MACE-MPA-0 (machine-learned potential) predicts that MgVCo4Ga2 in P4/mmm has a volume of 12.2 Å³ per atom.
HSE06+D3(BJ) predicts that monoclinic C6 Cl4 O2 in P2₁/c, No. 14 (pressure: 3 GPa) (remark: without LO-TO splitting) has a top zone-centre optical mode of 1786 1/cm. Experiment gives C6 Cl4 O2 (P21/c) at ambient pressure a highest zone-centre phonon of 1690 cm⁻¹ (powder, FTIR absorption).
EAM (force field) gives Fe2Ni3Cu in P4/mmm a wavenumber of the lowest-lying optical phonon at the Brillouin zone centre (negative if imaginary) of 99.23 1/cm.
PBEsol+DMFT predicts that cubic zinc rhodium telluride ZnRhTe in F4̄3m, No. 216 ((110)-plane biaxial strain: -2.4%) has a calculated band gap of 0.00 eV.
r2SCAN meta-GGA gives monoclinic P2 Ru2 S1 Se1 in P2₁, No. 4 a relative energy vs. the P1̄ ordering with 36% heteroatomic pairs of 2.995 meV per atom.
DFT (PBEsol) predicts that HfZrSnO6 in P3m1 has a volume of 10.8 Å³ per atom.
HSE06 hybrid DFT predicts that trigonal sodium calcium lanthanum bromide NaCaLaBr₆ in P3, No. 143 has a volume of 28.4 Å³ per atom.
rev-vdW-DF2 predicts that trigonal Re2 S5 Te3 W2 in P3m1, No. 156 has a density of states N(E) averaged over approximately EF ± 0.4 eV of 0.354 states/eV per atom.
HSE06 hybrid DFT predicts that rock salt mercury telluride (pressure: 3 GPa) has a volume of 26.7 Å³ per atom. As measured, HgTe (F-43m) at ambient pressure has a volume of 34.01 Å³/atom (diffraction).
PET-OMAD-S+D3(BJ) (machine-learned potential) gives monoclinic magnesium zinc oxide MgZn₇O₈ in Cm, No. 8 ((100)-plane biaxial strain: -0.8%) a volume of 11.5 Å³ per atom.
vdW-DF3-opt2 gives orthorhombic hafnium selenide HfSe in Cmcm, No. 63 a density of states N(E) averaged over approximately EF ± 0.4 eV of 0.334 states/eV per atom.
DFT (PBEsol) predicts that cubic CrGa intermetallic in Fd3̄m, No. 227 has a volume of 12.8 Å³ per atom. In experiments on CrGa (R-3m), the volume is 13.78 Å³/atom (diffraction).
PET-MAD-S 1.6 (machine-learned potential) gives BC8 germanium a wavenumber of the lowest-lying optical phonon at the Brillouin zone centre (negative if imaginary) of 79.77 1/cm.
OFR2 gives hexagonal LaCdPb intermetallic in P6₃mc, No. 186 a density of states N(E) averaged over approximately EF ± 0.2 eV of 0.660 states/eV per atom.
DFT (PBEsol) predicts that AlGa in Amm2 has a formation energy per atom of 0.05 eV per atom.
r2SCAN meta-GGA gives orthorhombic lanthanum aluminum silicide La₂AlSi₂ in Immm, No. 71 a formation energy per atom of -0.69 eV per atom.
PBEsol+DMFT predicts that orthorhombic scandium manganese germanide ScMnGe in Pnma, No. 62 has a max. long-lived d moment (PM state) of 2.372 μB and an instantaneous d-shell moment (maximum over sites) of 2.913 μB.
MVS predicts that orthorhombic carbon disulfide in Pnma, No. 62 has a hole conductivity effective mass (directional harmonic mean) of 1.644 mₑ.
DFT (PBE) gives orthorhombic Nd₅Co₂In₄ intermetallic in Pbam, No. 55 a formation energy per atom of -0.38 eV per atom.
PBEsol+D3(BJ) predicts that tetragonal Cd1 Mg4 S2 Se3 in I4̄m2, No. 119 has an elastic constant C33 of 59.81 GPa, an elastic constant C44 of 22.63 GPa, a Voigt-Reuss-Hill Poisson ratio ν_VRH of 0.375, a longitudinal wave speed cL in a polycrystal of 4.665 km/s, an aggregate shear-wave velocity VS of 2.084 km/s and a Debye temperature derived from elastic moduli of 239.8 K.
DFT (PBEsol) gives monoclinic Ba2 Ge1 S3 in C2/c, No. 15 an effective mass of electrons of 0.58 mₑ.
r2SCAN meta-GGA predicts that hexagonal sodium rubidium lanthanum oxide NaRbLa₂O₄ in P6̄m2, No. 187 has an effective mass of electrons of 0.53 mₑ.
MACE-MPA-0 (machine-learned potential) gives tetragonal cadmium tin selenide CdSn₂Se₃ in I4/mmm, No. 139 a K0 of 45 GPa.
MACE-MPA-0 (machine-learned potential) predicts that cubic ZrFeRhIn intermetallic in F4̄3m, No. 216 has a K0 of 136 GPa.
r2SCAN meta-GGA gives Pb3CdSeTe3 in Cm (+2% biaxial strain in the (001) plane) an effective mass of electrons of 0.20 mₑ.
SevenNet-l3i5 (machine-learned potential) predicts that tetragonal Dy₂CuGa intermetallic in P4/mmm, No. 123 (remark: not the ground state) has a wavenumber of the lowest-lying optical phonon at the Brillouin zone centre (negative if imaginary) of 54.73 1/cm.
HSE06+D3(BJ) predicts that rhombohedral manganese fluoride MnF₆ in R3̄, No. 148 has a maximum site-projected spin moment of 1.154 μB.
r2SCAN meta-GGA gives monoclinic As3 Ga1 In4 Sb2 in Cm, No. 8 a smallest first-neighbour distance of antimony of 2.660 Å and a maximum distance from Sb to its first-shell neighbors of 2.830 Å.
r2SCAN meta-GGA gives orthorhombic ScRhPb intermetallic in Pnma, No. 62 a density of states N(E) averaged over approximately EF ± 0.4 eV of 0.468 states/eV per atom.
DFT (PBEsol) predicts that RuCuP in F-43m has a calculated band gap of 0.00 eV.
DFT (PBEsol) gives W4CoRhAl6 in P-3m1 a density of states N(E) averaged over approximately EF ± 0.4 eV of 0.464 states/eV per atom.
PBEsol+SOC predicts that EuPd5 in P6/mmm (+0.5% biaxial strain in the (0001) plane) has a density of states N(E) averaged over approximately EF ± 0.2 eV of 2.166 states/eV per atom, a maximum site-projected spin moment of 6.357 μB and a maximum absolute m_orb over all atomic sites of 0.801 μB.